## CoPt3Se8 [R-3m], two-dimensional crystal, 1L
rVV10 results
work function: 5.66 eV

## TiNbCAs [P-3m1], (11-20) surface, slab thickness = 8.1 Å
r2SCAN+D3(BJ)-ATM results
density of states within about 0.2 eV of the Fermi level: 0.339 states/eV per atom

## Hf2TaSSe5, Nb(Ta) in a sheet, 1-in-5 replacement
PBEsol results
remark: doubtful
work function: 5.03 eV

## SrYO [P-1]
HSE06 results
density of states within about 0.4 eV of the Fermi level: 0.559 states/eV per atom

## Pt8Pd, film, in (110) orientation,, t_film ≈ 12 Å, surface ∥ parent {100}_cubic, outermost Pt → Ir
HSE12s results
density of states within about 0.2 eV of the Fermi level: 0.842 states/eV per atom

## IrNi3Se8 [P-3m1], sheet, 1 layer
vdW-DF-cx results
work function: 5.33 eV

## Sc6Sn2O [Fm-3m]
PBEsol results
lowest optical phonon at the zone centre (negative if imaginary): 101.7 cm⁻¹

## PtCu3 [R-3m]
MACE-MPA-0 (machine-learned potential) results
energy of formation: -0.07 eV per atom
lab value: PtCu3 (Pm-3m): formation enthalpy = -43.19 kJ/mol (powder, direct synthesis calorimetry)

## MoSTe [Pnma]
r2SCAN+D3(BJ) results
lattice constant a: 13.91 Å
lattice constant b: 3.340 Å
lattice constant c: 5.727 Å

## La2Ni3 [Cmce], (110) surface, 6.6 Å film
PET-OMat-S (machine-learned potential) results
surface energy: 0.97 J/m²

## Hg2Zn5S6Te [R3m], neutral V(Zn) (site 5 of 5), simulation box of 42 atoms
PBEsol results
calculated gap between filled and empty levels: 0.000 eV

## CuCo2As2O8 [P-1], (001) surface, slab thickness = 6.2 Å
PBEsol results
largest spin moment on one atom: 2.540 μB

## Mo10Si5P [C2]
OFR2 results
density of states within about 0.4 eV of the Fermi level: 0.718 states/eV per atom

## TaMn [Pm-3m], (110) surface, slab thickness = 10.7 Å
optB88-vdW results
density of states within about 0.2 eV of the Fermi level: 0.882 states/eV per atom

## CsPO2H2 [Pnma], (100) surface, slab thickness = 12.7 Å
HSE06 results
surface energy: 0.13 J/m²

## MnFe5GeGa [Amm2]
HSE06 results
net moment: 2.33 μB per atom

## delta-platinum dibismuthide, (001) surface, slab thickness = 10.4 Å
r2SCAN results
remark: doubtful
density of states within about 0.2 eV of the Fermi level: 0.461 states/eV per atom

## KAs [P2_12_12_1], (001) surface, slab thickness = 11.5 Å
r2SCAN results
calculated smallest direct gap: 1.181 eV

## SrWO3 [Imma]
LDA results
remark: doubtful: it includes the strain energy of another functional's geometry
energy of formation: -2.92 eV per atom

## La2Rh3Zn [R-3m], neutral H(i), simulation box of 24 atoms
LDA results
density of states within about 0.4 eV of the Fermi level: 0.454 states/eV per atom

## NbCoGe [F-43m], (110) surface, 10.0 Å film
HSE06 results
ionization potential: 4.36 eV

## uranyl metaborate (UB2O6), Be(B) in a sheet, 1-in-6 replacement
PBEsol results
net spin moment of the cell: 1 μB
largest spin moment on one atom: 0.166 μB

## Cd3MgZn2Se5Te [Cm]
AM05 results
remark: doubtful: it includes the strain energy of another functional's geometry
energy of mixing from Cd3Zn3Se5Te and Cd3Mg3Se5Te in the Cm structure: -8.061 meV/atom

## Mg3BN3 [P63/mmc], Au substituting for B, 1 in 6
GW (G0W0@r2SCAN) results
calculated widest gap near the Fermi level: 1.259 eV
calculated gap between filled and empty levels: 1.161 eV

## V6RhCu [Pm-3], Fe substituting for Rh, 1 in 4
r2SCAN results
density of states within about 0.4 eV of the Fermi level: 0.968 states/eV per atom

## AgRh3Pt5 [Fmm2]
PBEsol results
calculated band gap: 0.00 eV

## monoclinic digallium trisulfide [Cc], Sb(Ga) (site 1 of 2), 1-in-24 replacement
r2SCAN+rVV10 results
remark: doubtful: it includes the strain energy of another functional's geometry
substitution energy: 2.48 eV

## MnCoGe [P6_3/mmc], manganese-site vanadium, V doping level: 25%
WC results
remark: doubtful
density of states within about 0.4 eV of the Fermi level: 0.867 states/eV per atom
spin polarisation near the Fermi level: -14.61 %
net spin moment of the cell: 7.815 μB
largest spin moment on one atom: 2.585 μB

## Ta5Ti3C8 [R3m]
N12 results
density of states within about 0.4 eV of the Fermi level: 0.300 states/eV per atom

## BaTiPt [P4/nmm], (101) surface, slab thickness = 11.6 Å
r2SCAN+SOC results
work function: 3.10 eV

## Al2Se5 [C2/m], two-dimensional crystal, 4L
HSE06+D3 results
remark: doubtful
hole mass (harmonic mean over directions): 0.700 m_e

## SnSeTe [C2/m], (110) surface, slab thickness = 15.1 Å
PBEsol results
surface energy: 0.32 J/m²